Simulation summary

When Bi2RuAlO6 (space group R-3) is calculated with LAK, the magnetization M is 0.10 μ_B/atom. We ran DFT (LDA) on Ga2PN (space group P-4m2) and found that its V/N is 15.0 Å³/atom. We ran DFT (LDA) on delta-TiH2 (space group Fm-3m) (at 9 GPa) and found that its average DOS within approximately ±0.2 eV of the Fermi level is 0.527 states/eV per atom and its mean magnitude of the group velocity on the Fermi surface is 2.043 10⁵ m/s. When KLaHfNbO6 (space group F-43m) is calculated with DFT (PBEsol), the V/N is 13.3 Å³/atom. When WNbS2Se2 (space group P3m1) (+3% biaxial strain in the (0001) plane, other dimensions held) is calculated with GFN1-xTB (tight binding), the average DOS within approximately ±0.2 eV of the Fermi level is 0.813 states/eV per atom, the strain energy is 16.64 meV/atom and the average in-plane stress (σxx + σyy)/2 (tensile > 0) is 4.684 GPa. We ran DFT (PBEsol) on ordered Cd0.875Hg0.125S (space group Cm) (under biaxial strain of +2% in the (010) plane) and found that its strain energy is 4.719 meV/atom and its average in-plane stress (σxx + σyy)/2 (tensile > 0) is 1.662 GPa. We ran vdW-DF-cx on Li2ZrWO6 (space group R3) and found that its hole eff. mass (directional harmonic avg.) is 2.224 m_e. We ran DFT (PBE) on CsCl-type LaAg (space group Pm-3m) and found that its V/N is 28.2 Å³/atom. As measured, it has a volume of 26.58 Å³/atom (diffraction). We ran rev-vdW-DF2 on ordered W0.5Mo0.5SSe (space group Pm) (+2% (001) biaxial strain, out-of-plane dimension fixed) and found that its calculated band-gap energy is 0.62 eV. Experiment gives W0.5Mo0.5SSe (alloy, P63/mmc) an optical gap of 1.74 eV (nanostructure, UV-Vis absorbance). When ordered AlSe0.5S0.5 (space group P-6m2) is calculated with PET-MAD-S 1.6+D3(BJ) (machine-learned potential), the ΔEf is -0.93 eV/atom. When La3TiAl2O9 (space group P4/mmm) is calculated with DFT (PBEsol), the average DOS within approximately ±0.4 eV of the Fermi level is 0.196 states/eV per atom, the DOS spin polarization near EF is 25.20 % and the largest local magnetic moment (spin contribution) is 0.403 μB. We ran MACE-MPA-0 (machine-learned potential) on LaYAl2O6 (space group I-42m) (-1.5% [001] uniaxial strain) and found that its V/N is 10.7 Å³/atom. When CuBS2 (space group I-42d) (+2.4% biaxial strain in the (001) plane, other dimensions held) is calculated with DFT (LDA), the CBM effective mass is 0.44 m_e. When ordered Mg0.5Zn0.5O (space group P3m1) (under biaxial strain of +2% in the (0001) plane) is calculated with PBE0@PBE, the calculated direct band gap is 4.164 eV. As measured, Mg0.5Zn0.5O (alloy, P63mc) has a band gap of 4.5 eV (film). When TiVO4 (space group I-4m2) (+3.6% [001] uniaxial strain) is calculated with hybrid DFT (HSE06), the magnetization M is 0.17 μ_B/atom. We ran DFT (PBEsol) on YTaO4 (space group P-4m2) (remark: without LO-TO splitting) and found that its highest optical phonon frequency at Γ is 670 cm^-1. In experiments on YTaO4 (M fergusonite (monoclinic)), the highest zone-centre phonon is 825 cm⁻¹ (Raman-active modes only, Raman spectroscopy). We ran vdW-DF-cx on ordered ZnS0.25Se0.5Te0.25 (space group Pmm2) (-2% [100] uniaxial strain) and found that its CBM effective mass is 0.11 m_e. We ran PBEsol+D3 on TlAlPAs (space group R3m) and found that its hole eff. mass (directional harmonic avg.) is 0.076 m_e, its Hill shear modulus is 30.72 GPa, its E_VRH is 79.58 GPa, its c11 is 114.9 GPa and its c12 is 45.14 GPa. When Hf3Co3GeSi2 (space group P-62m) is calculated with rVV10 (remark: doubtful: it includes the strain energy of another functional's geometry), the ΔEf is -0.66 eV/atom. We ran rev-vdW-DF2 on SnPbSSe (space group Pm) (-0.75% [010] uniaxial strain) and found that its longest center-to-vertex distance in the Sn coordination polyhedron is 2.807 angstrom. When ordered InAs0.75P0.25 (space group P-43m) is calculated with GFN1-xTB (tight binding), the V/N is 27.7 Å³/atom. When fluorite TiO2 is calculated with PET-MAD-S 1.6 (machine-learned potential), the Hill shear modulus is 92.11 GPa, the E_VRH is 248.3 GPa, the c11 is 634.5 GPa, the c12 is 90.94 GPa, the c44 is 35.39 GPa and the Poisson's ratio (Voigt–Reuss–Hill average) is 0.348. Experiment gives TiO2 (phase not stated) a shear modulus of 112 GPa. Experiment gives TiO2 (rutile, P42/mnm) a Young's modulus of 277 GPa and a Poisson's ratio of 0.28. We ran PET-MAD-S 1.6 (machine-learned potential) on RuCu3Al8 (space group C222) (under biaxial strain of +2% in the (010) plane) and found that its V/N is 15.2 Å³/atom. We ran DFT (PBE) on Ta2MoSi6 (space group C222) and found that its average DOS within approximately ±0.2 eV of the Fermi level is 0.308 states/eV per atom.